[v2-sregTM] ThC, thin (001)-oriented layer, about 8 Å thick, with Zr for the outermost Th: work function = 4.21 eV
[r2SCAN+D3(BJ)] rhombohedral GaCdSbTe in R3m, no. 160, (11-20)-oriented surface, 4.4 Å film: calculated energy band gap = 1.82 eV
[DFT (PBEsol)] tetragonal PdCo4Fe5 in P4/m, no. 83, (110)-oriented surface, 9.0 Å film: calculated energy band gap = 0.00 eV
[HSE06 hybrid DFT] Ga2AsSb in P21, (100) surface, 11.4 Å film (remark: doubtful: this k-mesh is coarse for a metal): work function = 4.48 eV
[DFT (PBEsol)] hexagonal Sn2V in P6222, no. 180, (0001)-oriented surface, 7.3 Å film: net magnetization = 0.67 μB per atom
[DFT-LDA] tetragonal CuZr4As in P4/mcc, no. 124, (101)-oriented surface, 6.2 Å film: DOS near E_F (about ±0.2 eV) = 1.296 states/eV per atom
[SevenNet-0 (machine-learned potential)] tetragonal Mo14WTa in P4/mmm, no. 123, Nb substituting for Mo (site 3 of 5), 1 in 28: substitutional energy = -0.57 eV
[rMS-RPBEl] InAl4As2Sb3 in Cm, (010) surface, 8.5 Å film (remark: doubtful: it includes the strain energy of another functional's geometry): specific surface energy = 0.49 J m-2
[DFT (PBEsol)] ZnSnSSe, two-dimensional structure (remark: doubtful): ionization energy = 5.55 eV
[r2SCAN+rVV10] tetragonal WO3 in P-421m, no. 113, Au substituting for W, 1 in 8 (remark: doubtful): total spin magnetic moment of the cell = 1 Bohr magnetons
[r2SCAN+SOC] hexagonal AlCuLu in P-62m, no. 189, (10-10)-oriented surface, 12.1 Å film (remark: doubtful: it includes the strain energy of another functional's geometry): specific surface energy = 1.75 J m-2
[PBEsol+DMFT] D03 Fe3Ge, Si substituting for Ge, 1 in 8: largest local d moment surviving at long times in the paramagnet = 2.431 Bohr magnetons, highest instantaneous on-site magnetic moment of the d electrons = 2.665 Bohr magnetons
[vdW-DF3-opt2] ZrMoAl6 in P4/mmm: DOS near E_F (about ±0.4 eV) = 0.404 states/eV per atom
[HSE03] L12 TaCo3 in Pm-3m: DOS near E_F (about ±0.4 eV) = 0.439 states/eV per atom
[DFT (PBEsol)] BiCdBaF, thin (100)-oriented layer, about 9 Å thick (on the ordered crystal's own axes), with As for the outermost Bi: ionization energy = 2.70 eV
[r2SCAN+rVV10] monoclinic Pb2UTeO8 in P21/c, no. 14: calculated energy band gap = 1.98 eV
[r2SCAN meta-GGA] orthorhombic ordered Rb0.8K0.2I in Immm, no. 71: unit cell dimension a = 5.185 Å, cell length b = 7.348 Å, unit cell dimension c = 25.96 Å
[DD-r2SCANH] orthorhombic YBO2Se in Cmc21, no. 36: calculated widest gap in the density of states around E_F = 4.176 eV, calculated HOMO-LUMO energy gap ΔE_HL = 4.176 eV [experimental value: band gap 3.45 eV (optical)]
[r2SCAN meta-GGA] monoclinic NbTiO4 in Cm, no. 8, N substituting for O (site 7 of 9), 4.17% N: unit cell dimension a = 8.944 Å, cell length b = 6.707 Å, unit cell dimension c = 7.276 Å, average distance from the dopant site to its 3 nearest neighbors = 1.983 Å, relative change in volume per atom = 0.334 %
[DFT (PBEsol)] V5Ti, thin (110)-oriented layer, about 14 Å thick ({211} on the underlying cubic axes), with Cr for the outermost V: calculated energy band gap = 0.00 eV
[MACE-MPA-0 (machine-learned potential)] monoclinic ordered ScSi0.75Ge0.25 in Cm, no. 8: Hill shear modulus = 69.95 GPa, Hill Young's modulus E_H = 167.5 GPa, ω_max(Γ) of the simulation cell = 333.8 1/cm, E_mix (ref. ScSi and ScGe, both Cmcm) = 6.374 meV per atom, ν (Hill average) = 0.197, aggregate compressional wave velocity V_P = 6.972 km s⁻¹
[DFT (PBEsol)] monoclinic ordered Hg0.25Zn0.75S in Pm, no. 6, As substituting for S (site 5 of 8), 1 in 16 (remark: doubtful): total spin magnetic moment of the cell = 0.333 Bohr magnetons, maximum spin magnetic moment on a single atom = 0.079 Bohr magnetons
[DFT (PBEsol)] monoclinic CoMnCa2Ba2N4 in Cm, no. 8: formation energy per atom = -0.70 eV atom⁻¹
[DFT (PBEsol)] La3Co7Ga2 in C2/m, Si substituting for Ga, 1 in 6: DOS near E_F (about ±0.4 eV) = 1.156 states/eV per atom, spin polarization near E_F = -15.50 %, total spin magnetic moment of the cell = 5.048 Bohr magnetons, maximum spin magnetic moment on a single atom = 0.820 Bohr magnetons